Simulation summary

| compound | space group | system | lab value | theory | remark | result |
|---|---|---|---|---|---|---|
| tetragonal In2PTe | P4/mmm | - | - | DFT-PBEsol | doubtful: the cell and its end members may not have kept one structure | energy of mixing from InTe and InP in the Fm-3m structure 117.1 meV/atom |
| Y2ScZrP4 | P2/m | - | - | optB88-vdW | - | density of states within about 0.2 eV of the Fermi level 0.226 states/eV per atom |
| tetragonal Sc2ZnIn | P4/mmm | - | - | HSE12s | - | density of states within about 0.4 eV of the Fermi level 0.511 states/eV per atom |
| monoclinic Ag2Al2SO3 | Pc | - | - | DFT-PBEsol | - | longitudinal speed of sound in a polycrystal 4.795 km/s; transverse speed of sound in a polycrystal 2.092 km/s; elastic Debye temperature 289.8 K |
| cubic TiZrZn2 | Fm-3m | on the lattice of HfZrZn2 | - | DFT (LDA) | - | density of states within about 0.2 eV of the Fermi level 0.441 states/eV per atom |
| Zr3NbO8 | P-43m | - | - | MACE-MPA-0 (machine-learned potential) | - | lowest optical phonon at the zone centre (negative if imaginary) 129.3 cm⁻¹ |
| tetragonal MnGaGe | P4/nmm | +2.25% shear strain between [110] and [001] | unstrained MnGaGe (Cu2Sb type, P4/nmm): ordered moment = 1.66 μB (for Mn, M(I) site) | HSE12s | - | density of states within about 0.2 eV of the Fermi level 0.252 states/eV per atom; spin polarisation near the Fermi level 15.43 %; largest spin moment on one atom 4.409 μB |
| orthorhombic BaSrMg4In2Ga2 | Amm2 | - | - | DFT-r2SCAN | - | lowest optical phonon at the zone centre (negative if imaginary) 66.53 cm⁻¹ |
| tetragonal Cu2GaAl3 | P-4m2 | - | - | r2SCAN+rVV10 | - | computed band gap 0.00 eV |
| SrOs2O6 | P-31m | - | - | rev-vdW-DF2 | - | volume 14.0 Å³ per atom |
| Zr6Ta3Ir2Rh | Cmmm | - | - | DFT-PBEsol | - | longest distance from Ta to its first shell of neighbours 3.410 Å |
| tetragonal CoCu2In | P4/mmm | - | - | DFT-r2SCAN | doubtful: the run may have ended in a false, metastable or unconverged electronic or spin state | resistivity from phonons at 300 K (in the basal plane) 9.871 μΩ cm; resistivity from phonons at 300 K (along c) 20.14 μΩ cm; electron-phonon coupling constant λ 0.158; electrons' mean free path at 300 K 14.58 nm |
| hexagonal WTaCu2 | P-6m2 | - | - | DFT-r2SCAN | - | density of states within about 0.2 eV of the Fermi level 0.675 states/eV per atom; mean Fermi velocity 4.653 10⁵ m/s; Drude plasma energy (mean over directions) 5.788 eV; Drude plasma energy (in the basal plane) 6.303 eV; Drude plasma energy (along c) 4.589 eV; resistivity times mean free path, ρλ (mean over directions) 8.078 10⁻¹⁶ Ω m² |
| trigonal Mg2SeCl2 | P-3m1 | - | - | HSE06+D3(BJ) | - | computed band gap 4.00 eV |
| rhombohedral MoN | R3m | - | - | DFT-r2SCAN | - | resistivity at 300 K 23.2 μΩ cm |
| tetragonal ScZr2Al | P4/mmm | - | - | DFT-r2SCAN | - | volume 21.0 Å³ per atom |
| orthorhombic MoTa2NbC4 | Pmmm | - | - | DFT-r2SCAN | - | density of states within about 0.2 eV of the Fermi level 0.393 states/eV per atom |
| baddeleyite-type HfO2 | - | -2.4% uniaxial strain along [100] | unstrained HfO2 (P21/c): volume = 11.53 Å³/atom (diffraction) | PET-MAD-S 1.6 (machine-learned potential) | - | volume 11.4 Å³ per atom |
| rhombohedral Cd2Au3Si | R-3m | - | - | DFT-PBEsol | - | lowest optical phonon at the zone centre (negative if imaginary) -55.31 cm⁻¹ |
| rhombohedral Pb2Cd2S3Se | R-3m | - | - | HISS+SOC | - | computed band gap 1.12 eV |
| Y3GaInN5 | Imm2 | - | - | PET-OMat-S+D3(BJ) (machine-learned potential) | - | formation energy -1.09 eV per atom |
| BaIn2TeSe3 | C2 | -3% biaxial strain in the (100) plane | - | DFT-PBEsol | - | energy relative to the unstrained cell 9.549 meV/atom; mean in-plane stress, positive in tension -1.704 GPa |
| K2GeBr4 | C2/m | -0.5% biaxial strain in the (001) plane | - | B3PW91 | - | computed band gap 3.58 eV |
| KRbTl2O2 | Cm | - | - | MACE-MPA-0 (machine-learned potential) | - | volume 25.7 Å³ per atom |